Computed values

At the DFT-r2SCAN level, monoclinic copper cadmium nickel oxide Cu2Cd3Ni2O8 in C2/m shows a volume per atom of 11.4 Å3/atom. Measurements on VPt2 (Immm) find a formation enthalpy of -111.6 kJ/mol, or -0.3856 eV/atom (direct synthesis calorimetry at 1473 K). According to DFT-r2SCAN, VPt2 in Cmcm has an E_form of -0.60 eV/atom. Experimentally, RuP4 (r, CdP4 type, P21/c) has a band gap of 0.38 eV (powder, 300 to 500 K, thermal gap, twice the resistivity activation energy, resistivity vs temperature). According to DFT-HSE06, monoclinic ruthenium phosphide RuP4 in C2/c has a calculated minimum direct energy gap of 2.01 eV. According to r2SCAN+rVV10, monoclinic NaGe2MoO6 in C2/c has a volume per atom of 12.1 Å3/atom. According to DFT-r2SCAN, rhombohedral barium scandium zirconium selenide BaSc2ZrSe6 in R-3 has an electronic contribution to the dielectric constant from r2SCAN of 6.50. According to DFT-PBE, cubic yttrium copper antimonide Y3Cu3Sb4 in I-43d has a ρ_calc of 7.08 g/cc, an energy above the convex hull of competing phases of -19 meV atom⁻¹ and a crystal binding energy relative to isolated atoms of 4.13 eV/atom. According to DFT-r2SCAN, tetragonal magnesium manganese sulfide Mg4MnS5 in I4/mmm has a volume per atom of 17.6 Å3/atom. According to DFT-r2SCAN, hexagonal calcium lead cadmium chloride CaPbCdCl6 in P-6 has an electronic contribution to the dielectric constant from r2SCAN of 4.32. At the DFT-r2SCAN level, orthorhombic LaThAl2 intermetallic in Pmmn shows a volume per atom of 28.3 Å3/atom. According to HSEsol, tetragonal AlBAs2 in I-42d has a volume per atom of 17.5 Å3/atom. When ZrMn2 (P63/mmc) is measured, the bulk modulus is 150 GPa (powder, high-pressure X-ray diffraction). According to DFT-PBE, C15 ZrMn2 in Fd-3m (no spin) has a bulk modulus K of 196 GPa. According to DFT-HSE06, monoclinic YCd4O(BO3)3 in Cm has a calculated VBM–CBM gap of 3.74 eV. At the DFT-r2SCAN level, tetragonal KPtIn4 intermetallic in P4/mmm shows a magnetic moment per atom of 0.00 Bohr magnetons per atom. At the DFT-PBE level, trigonal Hf(SeO3)2 in P-3 shows a volume per atom of 19.1 Å3/atom. At the DFT-r2SCAN level, NaBa2VO5 in I4cm shows a ρ_calc of 4.57 g/cc, an energy above the convex hull of competing phases of 101 meV atom⁻¹ and a crystal binding energy relative to isolated atoms of 5.39 eV/atom. At the PBE+U level, rhombohedral CoGe(BO3)2 in R-3 shows a ρ_calc of 4.55 g/cc. At the DFT-r2SCAN level, BePdF6 in R-3 shows an E_form of -2.10 eV/atom. According to HSE06+D3, Bi2AlS4Br in C2/m has an E_form of -0.75 eV/atom. At the DFT-r2SCAN level, orthorhombic calcium niobium oxide CaNb2O6 in Pmc2_1 shows a magnetic moment per atom of 0.00 Bohr magnetons per atom. At the PBE with spin-orbit coupling, by independent particles and with the shift to HSE06's gap, where absorption reaches 1 per μm level, HfSn2O6 in Pnnm (gap: HSE06, wavelength: 589, thickness: 500) shows an absorption onset (α = 1 μm⁻¹) with SOC of 4.39 eV. At the DFT-r2SCAN level, tetragonal lanthanum thorium titanium nitride La2ThTi2N6 in I4/mmm (spin polarization neglected) shows a volume per atom of 14.2 Å3/atom. At the PBEsol+U+V (U and V by linear response) level, hexagonal cesium iron oxide CsFeO2 in P6_3mc (element: Fe) shows a maximum local magnetic moment (PBEsol+U+V) of 3.58 μ_B. According to DFT-r2SCAN, EuPdSn in Pnma has a ρ_calc of 8.81 g/cc, a crystal binding energy relative to isolated atoms of 4.04 eV/atom and a N(EF) of 0.66 per eV per atom. According to r2SCAN+rVV10, trigonal LiEu2GaSn2 intermetallic in P3m1 (remark: the magnetic order is undecided) has a magnetic moment per atom of 2.33 Bohr magnetons per atom. At the r2SCAN+U level, triclinic K8Ge3V13O40 in P1 (remark: the magnetic order is undecided) shows a maximum atomic magnetic moment μ_max of 0.79 μ_B, a spontaneous magnetization of 0.04 T and a lowest energy among non-FM spin configurations, referenced to FM of -1 meV per magnetic atom. Measurements on SbBr3 (P212121) find a volume of 34.39 Å³/atom (diffraction). At the DFT-r2SCAN level, rhombohedral SbBr3 in R3c shows a volume per atom of 39.0 Å3/atom. According to r2SCAN linear response, rhombohedral tungsten molybdenum chloride W3Mo2Cl15 in R-3 has a width of the magnon spectrum calculated by linear response of 121 meV, a Curie-Weiss temperature from linear response of -486 K and a magnon velocity from linear response of 31.5 km/s. At the DFT-r2SCAN level, tetragonal cesium sodium tantalum selenide CsNa2TaSe4 in I-42m shows a calculated VBM–CBM gap of 2.40 eV. At the an optimally tuned hybrid (PBE-based) level, tetragonal rubidium cadmium indium phosphide RbCdIn2P3 in P4_2/mmc shows a tuned short-range Hartree–Fock exchange fraction of 19.0 % and a Wannier spread Ω of the orbital used for tuning of 3.89 Å². According to DFT-PBE, cubic chromium sulfide CrS3 in Im-3 has a magnetic moment per atom of 0.00 Bohr magnetons per atom. According to PBEsol+DMFT at 600 K with a fixed double counting, paramagnetic, rhombohedral Ti2Co4CdSn intermetallic in R-3m (double counting: fixed, kelvin: 600) has a DMFT bandgap Eg in the PM phase of 0.0 eV, a mass enhancement m*/m from DFT+DMFT of 1.9, a γ_DMFT per f.u. of 58.3 mJ/(mol K²), a largest dynamically screened local magnetic moment along a single axis in the paramagnetic phase (DMFT) of 0.5 μ_B and a largest single-axis instantaneous local moment from dynamical mean-field theory of 1.62 μ_B. According to DFT-HSE06, cubic InOF in F-43m has a calculated VBM–CBM gap of 3.31 eV.